{"compound": "ScAlBi2", "space_group": "R-3m", "method": "PET-OMAD-S (machine-learned potential)", "elastic constant C44 [GPa]": 37.57, "ν_H": 0.333, "v_L (polycrystal) [km s⁻¹]": 3.314, "transverse wave speed c_T in a polycrystalline solid [km s⁻¹]": 1.659, "Θ_D (elastic) [K]": 187.2}
{"compound": "SrFeOTe", "space_group": "Cmcm", "method": "PBEsol", "density of states within about 0.2 eV of the Fermi energy [states/eV per atom]": 0.639, "spin polarization near the Fermi level [%]": -56.92, "maximum local spin moment [Bohr magnetons]": 2.418}
{"compound": "Al₂B₃N₅", "space_group": "C2, no. 5", "system": "-1.5% biaxial strain in the (001) plane", "method": "PBEsol", "calculated energy gap [eV]": 3.04}
{"compound": "cubic BaZrO3", "space_group": "Pm-3m", "method": "revPBE", "remark": "doubtful", "orientationally averaged effective hole mass (harmonic average) [m_0]": 1.262}
{"compound": "ZrSb₂", "space_group": "Fddd, no. 70", "system": "-2.25% biaxial strain in the (100) plane", "method": "PBE", "density of states within about 0.2 eV of the Fermi energy [states/eV per atom]": 0.626, "direction-averaged in-plane stress σ_ip (positive for tension) [GPa]": -3.907}
{"compound": "Ge₂Si", "space_group": "Pmn2₁, no. 31", "system": "-4.5% uniaxial strain along [001]", "method": "LDA", "a-axis lattice constant [Å]": 3.977, "lattice parameter b [Å]": 11.94, "length of lattice vector c [Å]": 5.282, "D_calc [g/cm³]": 4.589, "mean nearest-neighbor separation [Å]": 2.377, "shortest Ge–neighbor distance in the first coordination shell [Å]": 2.368}
{"compound": "Fe₃Co₂Pd", "space_group": "P3̄m1, no. 164", "method": "optB86b-vdW", "remark": "doubtful: it includes the strain energy of another functional's geometry", "ΔE_f [eV/atom]": 0.07}
{"compound": "LaB₁₂Sn", "space_group": "P4/mmm, no. 123", "method": "MACE-MPA-0 (machine-learned potential)", "remark": "without LO-TO splitting", "highest Γ-point phonon frequency [cm⁻¹]": 1211}
{"compound": "Ag₂Cu₂PF", "space_group": "P4mm, no. 99", "system": "at 10 GPa", "method": "optB88-vdW", "density of states within about 0.2 eV of the Fermi energy [states/eV per atom]": 0.219}
{"compound": "Li₂AgP", "space_group": "P6₃/mmc, no. 194", "method": "MACE-MPA-0 (machine-learned potential)", "incompressibility [GPa]": 53}
{"compound": "SrSnSe₂Te", "system": "two-dimensional (2D) nanosheet", "method": "rev-vdW-DF2", "density of states within about 0.2 eV of the Fermi energy [states/eV per atom]": 1.047}
{"compound": "HfGeO₄", "space_group": "P2₁/c, no. 14", "method": "PBE", "static dielectric constant": 27.9}
{"compound": "PdBi", "space_group": "Fm3̄m, no. 225", "method": "MACE-MPA-0 (machine-learned potential)", "atomic volume [Å3/atom]": 23.4, "experiment": "PdBi (P63/mmc): volume 22.04 Å³/atom (diffraction)"}
{"compound": "TiO₂", "space_group": "P3₁21, no. 152", "system": "-0.5% uniaxial strain along [0001]", "method": "PBE", "a-axis lattice constant [Å]": 5.764, "length of lattice vector c [Å]": 6.288, "D_calc [g/cm³]": 2.199, "mean nearest-neighbor separation [Å]": 1.820, "shortest O–neighbor distance in the first coordination shell [Å]": 1.820, "longest O–neighbour distance in the first coordination sphere [Å]": 1.820, "experiment": "unstrained TiO2 (rutile, P42/mnm): density 4260 kg/m³ (298 K)"}
{"compound": "auricupride (AuCu₃)", "system": "+3% uniaxial strain along [001]", "method": "PBEsol", "D_calc [g/cm³]": 12.48, "mean nearest-neighbor separation [Å]": 2.597, "shortest Au–neighbor distance in the first coordination shell [Å]": 2.597, "longest Au–neighbour distance in the first coordination sphere [Å]": 2.651, "mean transverse normal strain [%]": -1.108}
{"compound": "CaRh2", "space_group": "Fd-3m", "method": "PBE", "a-axis lattice constant [Å]": 7.563, "D_calc [g/cm³]": 7.550, "mean nearest-neighbor separation [Å]": 2.828, "shortest Rh–neighbor distance in the first coordination shell [Å]": 2.674, "longest Rh–neighbour distance in the first coordination sphere [Å]": 2.674, "experiment": "a = 7.51 Å (MgCu2 type)"}
{"compound": "PtSn₃P₂", "space_group": "P1, no. 1", "system": "-2.4% biaxial strain in the (001) plane", "method": "PET-MAD-S 1.6 (machine-learned potential)", "atomic volume [Å3/atom]": 22.5}
{"compound": "CaLuB₆C₆", "space_group": "R3m, no. 160", "method": "PBEsol", "atomic volume [Å3/atom]": 9.6}
{"compound": "Ba₂HfMnO₆", "space_group": "P4/mmm, no. 123", "method": "HSEsol", "remark": "not the ground state", "calculated energy gap [eV]": 0.00}
{"compound": "Hg2V2OF6", "space_group": "I41/amd", "method": "PBE+U", "ΔE_f [eV/atom]": -2.34}
{"compound": "Bi5SbSeTe8", "system": "sheet, +1% biaxial strain in its plane", "method": "r2SCAN", "mean nearest-neighbor separation [Å]": 3.074, "thickness excluding van der Waals radii [Å]": 7.441, "shortest Bi–neighbor distance in the first coordination shell [Å]": 3.057, "longest Bi–neighbour distance in the first coordination sphere [Å]": 3.258}
{"compound": "ordered Sn₀.₂₅Si₀.₂₅Ge₀.₅", "space_group": "P4̄m2, no. 115", "system": "-3% uniaxial strain along [100], other dimensions held", "method": "rSCAN", "E_strained − E_unstrained [meV per atom]": 10.19, "uniaxial stress (+ tensile, − compressive) [GPa]": -4.511}
{"compound": "MoTiN₂", "space_group": "R3m, no. 160", "method": "PBE", "remark": "doubtful: it includes the strain energy of another functional's geometry", "ΔE_f [eV/atom]": -0.74}
{"compound": "AuIn₄", "space_group": "Ccce, no. 68", "method": "PBEsol", "ΔE_f [eV/atom]": -0.12}